Within vdW-DF, LiAl2 in Fm-3m, No. 225 is found to have a density of states within about 0.2 eV of the Fermi level of 0.418 states/eV per atom and a mean Fermi velocity of 10.59 10⁵ m/s. TaPt2Ni in I-4m2, No. 119 was studied in HSE, where its computed band gap equals 0.00 eV. BeZn2S3 in Imm2, No. 44 was studied in vdW-DF3-opt2, where its volume equals 17.6 Å³/atom. BeHg3S4 in I-42m, No. 121 (+1% biaxial strain in the (001) plane) was studied in evGW0@r2SCAN, where its computed band gap equals 1.37 eV. NiSn in P213, No. 198 was studied in BEEF-vdW, where its density of states within about 0.2 eV of the Fermi level equals 0.482 states/eV per atom. Pt3S4Se2 in P3m1, No. 156 was studied in rVV10, where its shear modulus (Hill average) equals 33.50 GPa, its Young's modulus (Hill average) equals 82.87 GPa, its elastic constant C11 equals 178.6 GPa, its elastic constant C12 equals 55.77 GPa, its elastic constant C13 equals 31.80 GPa and its elastic constant C33 equals 34.95 GPa. Within LC-ωPBE, MgVO2 in C2/m, No. 12 (+2% uniaxial strain along [100], other dimensions held) is found to have a highest zone-centre vibration of the computed cell of 571.8 cm⁻¹, a largest spin moment on one atom of 2.398 μB, an energy relative to the unstrained cell of 3.661 meV/atom and a uniaxial stress, positive in tension of 5.971 GPa. Within optB88-vdW, AgCuMn2O4 in P-6m2 (remark: not the ground state) is found to have a net moment of 0.99 μB/atom. Within GGA-PBEsol, Y4Au3Li in P4/mmm, No. 123 (+2.4% biaxial strain in the (001) plane) (remark: without LO-TO splitting) is found to have a top optical phonon of 322 cm-1. Ga3P2As in P-4m2 was studied in HSE, where its computed smallest direct gap equals 2.151 eV. Within GGA-PBEsol, CrRh4 in I4/mmm, No. 139 is found to have a lowest optical phonon at the zone centre (negative if imaginary) of 108.9 cm⁻¹. Within HSE, PtCuAl in P-3m1, No. 164 is found to have a density of states within about 0.2 eV of the Fermi level of 0.256 states/eV per atom. TiAuGa in F-43m, No. 216 was studied in HSE, where its energy of formation equals -0.41 eV/atom. Within r²SCAN, Ba3Hf2O7 in I4/mmm, No. 139 (-1.5% biaxial strain in the (100) plane) (remark: without LO-TO splitting) is found to have a top optical phonon of 709 cm-1. Na4IrO4 in C2/m was studied in GGA-PBEsol, where its largest spin moment on one atom equals 1.288 μB. In2Al5Sb4As3 in R3m was studied in AM05, where its volume equals 28.2 Å³/atom. TiTa3 in Cmcm, No. 63 was studied in r²SCAN (remark: doubtful), where its phonon-limited resistivity at 300 K equals 63.6 μΩ cm. lithium superoxide (LiO2) in P21/c, No. 14 was studied in r2SCANh, where its computed band gap equals 1.59 eV. Within r²SCAN, Mg4RhCu in I422, No. 97 is found to have a density of states within about 0.2 eV of the Fermi level of 0.222 states/eV per atom. CdZn4Se2Te3 in R3m, No. 160 (-1% uniaxial strain along [1-100]) was studied in HSE, where its mean transverse strain equals 0.286 %. Al3B2As5 in Imm2, No. 44 (-1.5% biaxial strain in the (100) plane) was studied in mBJ, where its computed band gap equals 1.27 eV. Within r²SCAN, Ge4C in R3m, No. 160 is found to have a lowest optical phonon at the zone centre (negative if imaginary) of 54.18 cm⁻¹. BaWAs3 in C2/m, No. 12 was studied in PET-OMAD-S (machine-learned potential), where its energy of formation equals -0.20 eV/atom. Zn3Se2Te in Imm2 was studied in SevenNet-l3i5+D3(BJ) (machine-learned potential), where its volume equals 24.5 Å³/atom. CuGa2AsSe2 in I-4m2, No. 119 was studied in HSE, where its computed smallest direct gap equals 0.950 eV. Within r²SCAN, Y2La4Pd3Pt3 in I4/mmm, No. 139 (on the lattice of Ca2La4Pd3Pt3) is found to have a mean distance to the nearest neighbour of 3.088 Å and a mean distance from the Y site to its 14 nearest neighbours of 3.267 Å. Within PET-MAD-S 1.6 (machine-learned potential), ordered Ba0.5Sr0.5F in R-3m, No. 166 (-1.5% biaxial strain in the (0001) plane) is found to have a lowest optical phonon at the zone centre (negative if imaginary) of 75.30 cm⁻¹. Within r²SCAN, trigonal cesium bismuth bromide (+1.5% biaxial strain in the (0001) plane) (remark: without LO-TO splitting) is found to have a top optical phonon of 188 cm-1. Experimentally, unstrained Cs3Bi2Br9 (trigonal (I), P-3m1) has a highest zone-centre phonon of 192 cm⁻¹ (powder, 300 K, Raman). Mg2Bi2S4BrCl in Cm was studied in HSE, where its computed smallest direct gap equals 3.232 eV, its hole mass (harmonic mean over directions) equals 1.344 m_e, its shear modulus (Hill average) equals 23.26 GPa, its Young's modulus (Hill average) equals 57.11 GPa, its Poisson's ratio (Hill average) equals 0.228 and its longitudinal speed of sound in a polycrystal equals 3.637 km/s. Within r2SCAN0, SrThI6 in R-3, No. 148 is found to have a computed band gap of 5.19 eV. Within r²SCAN, face-centered tetragonal indium is found to have a volume of 26.2 Å³/atom. In experiments on In (I4/mmm), the volume is 26.02 Å³/atom (diffraction). marcasite-type ruthenium dinitride was studied in HSE, where its volume equals 8.8 Å³/atom.